First-principles data

- CrVCl<sub>6</sub>, free-standing 2D crystal: r2SCAN E<sub>vac</sub> − E<sub>CBM</sub> 5.97 eV
- MgZn3O4 [P3m1]: PBEsol+D3(BJ) calculated minimum direct energy gap 1.232 eV; vs observed: Mg0.25Zn0.75O (alloy, wurtzite, P63mc): band gap 3.8 eV (film, 300 K, optical absorption)
- In2AsSb [P3m1], (11-20) surface, 4.5 Å film: PBE E<sub>surf</sub> 0.28 J/m^2
- ZrHf<sub>2</sub>S<sub>6</sub>, free-standing 2D crystal: PBEsol E<sub>vac</sub> − E<sub>CBM</sub> 5.26 eV